First-principles data

Formula, Symmetry, Case, Functional, Remark, Result, measured
NiIr5, P-6m2, -, HSE, -, calculated bandgap energy 0.00 eV, -
MgCd2Zn3Se6, Pmm2, -, GGA-PBEsol, -, hole effective mass (harmonic mean over directions) 0.259 m0; modulus of rigidity (Hill average) 20.39 GPa; VRH-averaged elastic modulus E 54.66 GPa; Voigt-Reuss-Hill Poisson ratio ν_VRH 0.340; polycrystalline longitudinal sound velocity 4.053 km s⁻¹, -
MgPbBeSnTe4, P2/m, -, r²SCAN, -, frequency of the lowest Γ-point optical mode (negative values denote imaginary frequencies) -169.7 1/cm, -
ordered Ba0.5Ca0.5As6, Pm, -, GGA-PBEsol, -, frequency of the lowest Γ-point optical mode (negative values denote imaginary frequencies) 29.62 1/cm, -
CoCr2SnO6, R3, -, GGA-PBEsol, -, formation energy -1.58 eV per atom, -
Pb2CdSnSe4, R3m, +1.6% [0001] uniaxial strain, vdW-DF-cx, -, calculated minimum vertical band gap 0.438 eV, -
NaAuTe, F-43m, -, r²SCAN, -, mass per unit volume 7.446 g/cm^3; ⟨d_NN⟩ 2.931 angstrom; cell length a 6.768 angstrom; mean distance between the gold site and the 4 closest atoms 2.931 angstrom, -
gallium(II) oxide (GaO), Imm2, "+1% uniaxial deformation along [010], cell otherwise fixed", HSE, -, calculated bandgap energy 2.76 eV, -
Tl2AlH5, P4/mmm, -, HSE12, -, frequency of the lowest Γ-point optical mode (negative values denote imaginary frequencies) -109.7 1/cm, -
CaLa2Cu, P4mm, -, GGA-PBEsol, -, frequency of the lowest Γ-point optical mode (negative values denote imaginary frequencies) 52.96 1/cm, -
hexagonal Al4SiC4, -, +2.25% [11-20] uniaxial strain, LC-ωPBE, -, calculated bandgap energy 6.49 eV, "unstrained Al4SiC4 (hexagonal, P63mc): band gap 2.4 eV (single crystal, UV-Vis-NIR transmittance)"
MgHfNiPd, Cmm2, -, SOGGA, -, "electronic density of states near the Fermi level (within about 0.4 eV) 0.592 states/eV per atom; E_mix (ref. MgHfPd2 and MgHfNi2, both P4/mmm) 11.55 meV atom⁻¹", -
MnZnO2, P-4m2, -, PBEsol+SOC, doubtful: it includes the strain energy of another functional's geometry, "E_mix (ref. ZnO and MnO, both F-43m) -26.54 meV atom⁻¹", -
NbWRu6Si4, I4/mmm, -, r²SCAN, -, electronic density of states near the Fermi level (within about 0.4 eV) 0.464 states/eV per atom, -
Rb2SeCl4Br2, I4/mmm, -, PBEsol+D3(BJ)-ATM, -, electron effective mass m* 0.39 m0, -
L10 PtPd, -, -, GGA-PBEsol, -, formation energy -0.03 eV per atom, -
GeSi2, Imma, -, GGA-PBEsol, -, frequency of the lowest Γ-point optical mode (negative values denote imaginary frequencies) 97.25 1/cm; directionally averaged lattice thermal conductivity κ_L at 300 K 46.55 W/m·K; lattice thermal conductivity (κ_xx + κ_yy + κ_zz)/3 at 300 K with one isotope per element 51.55 W/m·K, -
HfTi2Zn, P4/mmm, -, GGA-PBEsol, without LO-TO splitting, ω_max(Γ) 236 1/cm, -
ordered Sn0.5Ge3.5C, I-4m2, "(100) in-plane biaxial strain of +2%, no out-of-plane cell relaxation", HSE, -, calculated bandgap energy 0.00 eV, -
TaRh5, Cmmm, -, GGA-PBEsol, -, electronic density of states near the Fermi level (within about 0.2 eV) 0.810 states/eV per atom; modulus of rigidity (Hill average) 158.7 GPa; VRH-averaged elastic modulus E 402.0 GPa; Voigt-Reuss-Hill Poisson ratio ν_VRH 0.267; polycrystalline longitudinal sound velocity 6.031 km s⁻¹; transverse elastic wave velocity in the polycrystal 3.401 km s⁻¹, -
ordered Sn0.25Si0.75, P-3m1, pressurized to 4.5 GPa, r²SCAN, -, volume strain ε_V -5.101 %, -
KNbS2, P63/mmc, -, PET-OMat-S+D3(BJ) (machine-learned potential), -, cell volume per atom 19.7 Å³ per atom, volume 19.65 Å³/atom (diffraction)
ordered Hf0.5Zr0.5Se1.5Te0.5, P3m1, "-2.25% uniaxial deformation along [1-100], cell otherwise fixed", HSE06+D3(BJ), -, frequency of the lowest Γ-point optical mode (negative values denote imaginary frequencies) 30.59 1/cm, -
ordered Sn0.5Si2.5N4, Pm, -, PET-OMAD-S+D3(BJ) (machine-learned potential), -, formation energy -1.01 eV per atom, -
Mg2ZnN2, C2/m, -, GGA-PBEsol, -, formation energy -0.51 eV per atom, -
Mg4LaY, F-43m, -4.5% (110) biaxial strain, vdW-DF-C09, without LO-TO splitting, ω_max(Γ) 376 1/cm, -
bismuth tribromide (BiBr3), C2/m, -, SOGGA11-X, -, calculated minimum vertical band gap 5.099 eV, -
dimolybdenum nitride (Mo2N), R-3m, pressurized to 2 GPa, r²SCAN, without LO-TO splitting, ω_max(Γ) 632 1/cm, -
SrAlSiN3, P21, -, vdW-DF2, -, cell volume per atom 13.1 Å³ per atom, -
Sc2Si3, Imm2, -, optB88-vdW, -, cell volume per atom 18.3 Å³ per atom, -
YBS3, C2/m, -, GGA-PBEsol, -, cell volume per atom 17.5 Å³ per atom, -
MoNi, P21/m, -, LDA, -, electronic density of states near the Fermi level (within about 0.2 eV) 0.873 states/eV per atom, -